crystal & symmetry & case & theory & remark & result & experiment \\
\hline
2H-WSe2 & P63/mmc & Cr substituting for W, 1 in 8 & HSE06 hybrid DFT & doubtful: it includes the strain energy of another functional's geometry & substitution energy E_sub 1.69 eV & - \\
quaternary Heusler CrFeCoGe & - & - & GGA-PBEsol & - & lattice parameter a 5.637 Å; theoretical density 8.876 g/cm³; ⟨dNN⟩ 2.441 Å; minimum interatomic distance 2.441 Å & a = 5.77 Å (295 K, X-ray diffraction) \\
FePt3Ni4(010) slab & Immm & thickness t = 3.7 Å & GGA-PBEsol & - & density of states N(E) averaged over approximately EF ± 0.2 eV 1.502 states/eV per atom; spin polarisation of the electronic states near the Fermi level -58.38 %; maximum local spin moment 3.162 μ_B & - \\
ZrWMoS6 & - & neutral S vacancy (next to 2 Mo and 1 W) in a sheet, 27-atom cell & HSE06 hybrid DFT & - & computed electronic gap between occupied and empty levels 0.495 eV & - \\